Calculated properties

1. B2 MnAu (Pm-3m), -3% biaxial strain in the (111) plane: DFT-PBEsol D(E) averaged from about 0.4 eV below to about 0.4 eV above E_F 0.584 states/eV per atom, largest single-site spin moment (m_max) 3.746 Bohr magnetons [lab value: unstrained MnAu (CsCl type, tetragonally distorted at room temperature, P4/mmm): ordered moment = 4.6 μB (for Mn, extrapolated to 0 K)]
2. CsCl-type CoAl: DFT-PBE D(E) averaged from about 0.2 eV below to about 0.2 eV above E_F 0.452 states/eV per atom, mean magnitude of the group velocity on the Fermi surface 3.060 10⁵ m/s, largest single-site spin moment (m_max) 0.000 Bohr magnetons
3. WPb2 (P6222), -1% biaxial strain in the (0001) plane: DFT-PBEsol lattice parameter a 5.405 angstrom, c lattice constant 7.618 angstrom, volumetric mass density 15.46 g/cm³, average distance from each atom to its closest neighbor 2.970 angstrom, minimum first-shell distance around Pb 2.970 angstrom, maximum first-shell bond length around lead 3.760 angstrom
4. InGaP2 (R3m): DFT-PBE average volume per atom 23.6 A^3/atom
5. SrZnS2 (R-3m): DFT-PBE formation enthalpy -1.21 eV/atom
6. Si2GeSn (#25), +3% biaxial strain in the (001) plane, other dimensions held: DFT-PBE E(ε) − E(0) 19.00 meV/atom, average of the two in-plane principal stresses (tension taken as positive) 3.791 GPa
7. Ru (#225): DFT-r2SCAN average volume per atom 13.6 A^3/atom [lab value: Ru (P63/mmc): volume = 13.55 Å³/atom (diffraction)]
8. Pb2HfZrO6 (#123), on the lattice of Pb2HfTiO6: DFT-r2SCAN theoretical band gap E_g 2.83 eV
9. Sb2Te3 (#62), +3% biaxial strain in the (100) plane: PBE+D3(BJ) E(ε) − E(0) 10.72 meV/atom, average of the two in-plane principal stresses (tension taken as positive) 1.716 GPa
10. In3Hg5O4 (#8): DFT-r2SCAN D(E) averaged from about 0.4 eV below to about 0.4 eV above E_F 0.226 states/eV per atom
11. HMnO2 (#63): DFT-PBEsol average volume per atom 8.6 A^3/atom [lab value: HMnO2 (Pnma): volume = 8.72 Å³/atom (diffraction)]
12. GaAl2As3 (#156), +0.5% biaxial strain in the (0001) plane: DFT-PBEsol softest optical mode frequency at q = 0 (negative if unstable) 58.59 cm-1